Compound & Symmetry & Case & experimental value & Method & Remark & Result \\
\hline
Al$_{5}$Cu$_{3}$Pt$_{2}$ & P4/mmm, #123 & (001) plane strained biaxially by -0.75% & - & DFT (PBE) & - & perpendicular strain ε$_{⊥}$ along the (001) normal 0.815 % \\
ZrTiCu2 & Pmma & - & - & PET-OMat-S (machine-learned potential) & - & volume 16.1 A^3/atom \\
Ni3Ag2CuSn2 & Pmm2 & +2% biaxial strain in the (001) plane & - & DFT (PBEsol) & - & volume 14.5 A^3/atom \\
Sr$_{3}$Si$_{2}$Sb$_{4}$ & C2/c, #15 & - & - & LAK & - & formation enthalpy -0.64 eV per atom \\
Al$_{3}$ScN$_{4}$ & Cm, #8 & Cm atomic arrangement with 46% mixed pairs & - & DFT (PBE) & - & formation enthalpy -1.39 eV per atom \\
SiGe & Amm2 & +2.4% biaxial strain in the (100) plane & - & PET-MAD-S 1.6 (machine-learned potential) & - & min. optical phonon freq. at Γ (imag. as negative) 82.12 cm⁻¹ \\
TiHfS$_{2}$Se$_{2}$ & - & 2D slab, uniaxial strain of +2.4% parallel to the shortest primitive vector, no Poisson relaxation & - & DFT (r2SCAN) & - & calculated smallest direct gap 0.463 eV \\
SnW$_{2}$S$_{5}$Se & - & 2D slab & - & DFT-LDA & - & calculated E$_{gap}$ 0.00 eV \\
calcite-type gallium borate & R-3c, #167 & -1.5% uniaxial deformation along [1-100] & - & DFT (PBEsol) & doubtful & hole effective mass (harmonic mean over directions) 1.323 m_e \\
Ge$_{2}$SeTe & P3m1, #156 & +1.5% uniaxial deformation along [11-20] & - & DFT (PBEsol) & - & energy difference ΔE with respect to the unstrained lattice 1.215 meV atom⁻¹; uniaxial normal stress (compression negative) 1.166 GPa \\
B$_{2}$NSb & P3m1, #156 & - & - & DFT (r2SCAN) & doubtful: it includes the strain energy of another functional's geometry & formation enthalpy 0.77 eV per atom \\
alpha-zirconium & P6$_{3}$/mmc, #194 & - & volume = 23.28 Å³/atom (diffraction) & MS2 & - & volume 23.2 A^3/atom \\